Computed values

r2SCAN gives K2TeO3 (P-3) a bulk over shear modulus of 1.83, a longitudinal sound speed of 3.68 km/s, a transverse sound speed of 2.07 km/s, a mean sound speed of 2.30 km/s, a Debye temperature of 252 K and a minimum lattice thermal conductivity of 0.59 W/(m K). r2SCAN gives ScZnGe (Pnma) an absorption of a small sphere in water (400 to 700 nm) of 12 μm²/μm³ and an absorption of a small sphere in water (700 to 1350 nm) of 4.8 μm²/μm³. r2SCAN gives VNbB (I4/mmm) a plasma frequency of 4.78 eV, a rms Fermi velocity of 4.82 ×10⁵ m/s, a resistivity times mean free path of 11.3 ×10⁻¹⁶ Ω m², a lowest plasma frequency of 3.63 eV, a highest plasma frequency of 5.26 eV and a resistivity times mean free path along best axis of 9.63 ×10⁻¹⁶ Ω m². r2SCAN+rVV10 gives AlGaCs2Se4 (C2) an electrons per atom (filled shells, Se 4p) of 4.8 and a band centre from the valence band top (filled shells, Se 4p) of -1.59 eV. r2SCAN+rVV10 gives Zn2PbRb2Se4 (C2/m) a mean Bader charge (Rb) of 0.80 e, a mean Bader charge (Pb) of 0.95 e, a mean Bader charge (Zn) of 0.78 e and a mean Bader charge (Se) of -1.03 e. r2SCAN gives Ag3Ga2 (Pnma) a resistivity times mean free path along worst axis of 19.9 ×10⁻¹⁶ Ω m². r2SCAN gives PdPt9In2 (P4/mmm) a nearest neighbours (Pd–Pt) of 2.78 Å, a nearest neighbours (Pt–Pt) of 2.78 Å and a nearest neighbours (Pt–In) of 2.82 Å. r2SCAN+rVV10 predicts that ordered HgTe0.5Se0.5 (P-4m2) has a mean Bader basin volume (Hg) of 28.7 Å³, a mean Bader basin volume (Te) of 38.4 Å³ and a mean Bader basin volume (Se) of 31.5 Å³. r2SCAN+U gives CoZnF5 (C2/c) a volume of 12.1 Å³/atom. r2SCAN+rVV10 gives Rb3ZnBr5 (Pnma) an electrons per atom (filled shells, Rb 4p) of 6.0, a band centre from the valence band top (filled shells, Rb 4p) of -9.22 eV, an electrons per atom (filled shells, Zn 3d) of 10, a band centre from the valence band top (filled shells, Zn 3d) of -5.53 eV, an electrons per atom (filled shells, Br 4p) of 5.7 and a band centre from the valence band top (filled shells, Br 4p) of -1.14 eV. r2SCAN gives SnPd2Ca (P6_3/mmc) an energy of formation of -0.75 eV/atom. r2SCAN predicts that Ir4LaSrGe4 (P4/mmm) has an interband ε2 (0.5 eV) of 14, an interband ε2 (0.75 eV) of 14, an interband ε2 (1 eV) of 15, an interband ε2 (1.25 eV) of 19, an interband ε2 (1.5 eV) of 19 and an interband ε2 (2 eV) of 14. r2SCAN predicts that ZrNb2N (P4/nmm) has a reflectance (450 nm) of 52 %, a reflectance (550 nm) of 58 %, a reflectance (633 nm) of 63 % and a reflectance (650 nm) of 64 %. r2SCAN gives PtPd2Sc3 (P-3m1) a states at Fermi level with spin-orbit coupling of 0.61 per eV per atom. HSE06 gives Sr2BaSi3O9 (P-1) a calculated least direct gap of 6.25 eV and a calculated band gap with spin-orbit coupling of 6.25 eV. r2SCAN gives Al3GaZn4Y2 (P-4m2) a reflectance (450 nm) of 55 %, a reflectance (550 nm) of 58 %, a reflectance (633 nm) of 56 % and a reflectance (650 nm) of 56 %. r2SCAN+rVV10 gives Tl3AgPu2Se6 (C2/m) a mean electron mass of 5.90 m_e. r2SCAN+rVV10 gives Hg2SO4 (P2/c) a field gradient Vzz (S) of -2.94 ×10²¹ V/m², a field gradient's asymmetry (S) of 0.82, a quadrupole coupling size (S) of 4.93 MHz and a highest NQR line (S) of 2.73 MHz. r2SCAN predicts that SnCu2LaN (Cmcm) (remark: metallic, and in good metals electrons carry most of the heat) has a bulk over shear modulus of 2.37, a longitudinal sound speed of 4.54 km/s, a transverse sound speed of 2.36 km/s, a mean sound speed of 2.64 km/s, a Debye temperature of 302 K and a minimum lattice thermal conductivity of 0.76 W/(m K). r2SCAN gives Al2Rh2NiMnTi2 (P-4m2) an electrons per atom (filled shells, Rh 4d) of 8.3, a band centre from the Fermi level (filled shells, Rh 4d) of -3.48 eV, an electrons per atom (filled shells, Al 3p) of 2.5 and a band centre from the Fermi level (filled shells, Al 3p) of -3.45 eV. r2SCAN + spin-orbit coupling predicts that C10H12N2O7 (P1) has a valence spin splitting of 0.00 meV and a conduction spin splitting of 0.00 meV. r2SCAN gives La2PdCu (P21/m) an elastic constant (C46) of 0.8 GPa. r2SCAN+rVV10 shifted to the HSE06 gap predicts that alpha-WCl6 has a refractive index at 589 nm (across c) of 2.71 and a refractive index at 589 nm (along c) of 2.78. r2SCAN+rVV10 gives Pu3TeCl7 (P3m1) a magnetisation of 0.46 T. r2SCAN+U+rVV10 predicts that CoCu2Br6 (Ibam) has an energy of formation of -0.42 eV/atom. r2SCAN+rVV10 predicts that C30H36N2O2 (P-1) has an energy above hull of 109 meV/atom, a cohesive energy of 4.87 eV/atom and a density of 1.31 g/cm³. r2SCAN gives ordered Sr0.5Ca0.5Ge (Pmc2_1) an interband ε2 (0.5 eV) of 5.8, an interband ε2 (0.75 eV) of 8.9, an interband ε2 (1 eV) of 8.7, an interband ε2 (1.25 eV) of 9.1, an interband ε2 (1.5 eV) of 6.4 and an interband ε2 (2 eV) of 12. r2SCAN+rVV10 predicts that C4H12CoN2O6S2 (P2_1/c) has a volume of 8.7 Å³/atom. Experiment gives it a volume of 9.17 Å³/atom (293 K, diffraction). r2SCAN gives Al2GaTi9 (P4/mmm) a nearest neighbours (Ti–Ga) of 2.84 Å, a nearest neighbours (Ti–Ti) of 2.84 Å and a nearest neighbours (Ti–Al) of 2.86 Å. r2SCAN gives Cu3Li4NaF12 (Im-3) an absorption of a small sphere in water (400 to 700 nm) of 2.8 μm²/μm³ and an absorption of a small sphere in water (700 to 1350 nm) of 0.71 μm²/μm³. r2SCAN shifted to the HSE06 gap + spin-orbit coupling predicts that W3Te2Se4 (P-6m2) has a refractive index at long wavelengths of 3.58, an electronic permittivity of 12.8, a refractive index at 589 nm of 4.16, a birefringence at long wavelengths of 0.774, a birefringence at 589 nm of 1.110 and an onset of direct absorption at 1 per μm of 1.38 eV. r2SCAN+rVV10 gives C12H12FeO6 (P21/c) a shear modulus of 14.6 GPa, a Young's modulus of 38.1 GPa, a Poisson ratio of 0.30, a density of 1.78 g/cm³, a hydrostatic bulk modulus of 18.9 GPa and a universal anisotropy index of 7.4.